{"compound": "ordered MoSe₁.₅Te₀.₅", "space_group": "P3m1, #156", "system": "(0001)-plane biaxial strain: -3%", "method": "PET-OMAD-S+D3(BJ) (machine-learned potential)", "remark": "without LO-TO splitting", "highest-frequency Γ mode without LO–TO splitting [cm-1]": 361}
{"compound": "SnS₂", "space_group": "Ibam, #72", "method": "PET-OMAD-S+D3(BJ) (machine-learned potential)", "remark": "without LO-TO splitting", "highest-frequency Γ mode without LO–TO splitting [cm-1]": 397, "experimental value": "SnS2 (P-3m1): highest zone-centre phonon 339 cm⁻¹ (single crystal, room-temperature far-infrared reflectivity)"}
{"compound": "wurtzite InP", "space_group": "P63mc", "system": "+6.75% shear strain between [11-20] and [1-100]", "method": "DFT-PBE", "remark": "without LO-TO splitting", "highest-frequency Γ mode without LO–TO splitting [cm-1]": 313, "experimental value": "unstrained InP (zinc blende, F-43m): highest zone-centre phonon 305 cm⁻¹ (single crystal, 300 K, Raman scattering)"}
{"compound": "ordered Hf₀.₂₅Zr₀.₇₅S₂", "space_group": "P4̄m2, #115", "method": "MACE-MPA-0 (machine-learned potential)", "remark": "without LO-TO splitting", "highest-frequency Γ mode without LO–TO splitting [cm-1]": 330}
{"compound": "half-Heusler TiNiSi", "method": "rev-vdW-DF2", "remark": "without LO-TO splitting", "highest-frequency Γ mode without LO–TO splitting [cm-1]": 337}
{"compound": "ordered GaTe₀.₅Se₀.₅", "system": "atomically thin sheet, uniaxially strained by +2% along a shortest lattice vector", "method": "vdW-DF-cx", "remark": "without LO-TO splitting", "highest-frequency Γ mode without LO–TO splitting [cm-1]": 291}
{"compound": "Fe₂Pt₂PdNi", "space_group": "Cm, #8", "method": "EAM (force field)", "remark": "without LO-TO splitting", "highest-frequency Γ mode without LO–TO splitting [cm-1]": 251}
{"compound": "wurtzite CdO", "space_group": "P63mc", "method": "PET-OMat-S (machine-learned potential)", "remark": "without LO-TO splitting", "highest-frequency Γ mode without LO–TO splitting [cm-1]": 428, "experimental value": "CdO (rocksalt, Fm-3m): highest zone-centre phonon 262 cm⁻¹ (infrared measurements)"}